Formula, Symmetry, Case, Method, Remark, Result, measured
VMoN₂, "Imm2, no. 44", -, PBEsol, -, formation energy -1.0 eV/atom, -
InAlN₂, "R3̄m, no. 166", -, PBEsol, without LO-TO splitting, highest zone-center phonon 607 cm-1, -
ScCo2Si2, I4/mmm, -, PBEsol, -, elastic constant C33 302.6 GPa; elastic constant C44 101.5 GPa; Poisson's ratio (Hill average) 0.261; longitudinal speed of sound in a polycrystal 7.414 km/s; transverse speed of sound in a polycrystal 4.215 km/s; elastic Debye temperature 589.5 K, -
Ag3Rh, P-6m2, -, LDA, doubtful, magnetic moment 0.1 μB/atom, -
W2Al3, I4/mmm, -, r2SCAN, without LO-TO splitting, highest zone-center phonon 365 cm-1, -
KYS2, R-3m, at 6 GPa, HSE06@PBE, -, calculated smallest direct gap 3.834 eV, -
LuVSe₄, "I4₁/amd, no. 141", -, PBE, doubtful: the gap is so narrow that the bands may be inverted, electron effective mass 0.48 m_e, -
ZrTi₂HfN₄, "P4mm, no. 99", -, PBEsol, -, elastic constant C33 569.6 GPa; elastic constant C44 137.4 GPa; Poisson's ratio (Hill average) 0.240; longitudinal speed of sound in a polycrystal 7.778 km/s; transverse speed of sound in a polycrystal 4.548 km/s; elastic Debye temperature 683.7 K, -
Cu, "Fm3̄m, no. 225", -, PBEsol, -, bulk modulus 166 GPa, bulk modulus = 131 GPa
CsCl-type LiAg, -, -, PBEsol, -, resistivity at 300 K 7 μΩ cm, -
zinc-blende ZnSe, F-43m, -2% biaxial strain in the (001) plane, PBEsol, -, calculated smallest direct gap 1.241 eV, unstrained ZnSe (F-43m): band gap = 2.58 eV (298 K)
α-Mg, -, -, PET-OMAD-S (machine-learned potential), -, volume 22 Å³/atom, volume = 23.24 Å³/atom (diffraction)
Hf₂Pd, "I4/mmm, no. 139", -, PBEsol, -, resistivity from phonons at 300 K (in the basal plane) 15.18 μΩ cm; resistivity from phonons at 300 K (along c) 17.07 μΩ cm; electron-phonon coupling constant λ 0.329; electrons' mean free path at 300 K 8.848 nm, -
GaBAsSb, "R3m, no. 160", +2.4% biaxial strain in the (0001) plane, PBEsol, -, volume 21 Å³/atom, -
GaAl₂N₃, "I4/mmm, no. 139", "+3% uniaxial strain along [100], other dimensions held", PBEsol, -, "energy relative to the unstrained cell 12.53 meV/atom; uniaxial stress, positive in tension 15.39 GPa", -
InAl₂N₃, "P3m1, no. 156", -, HSE06@PBE, -, calculated smallest direct gap 2.306 eV, -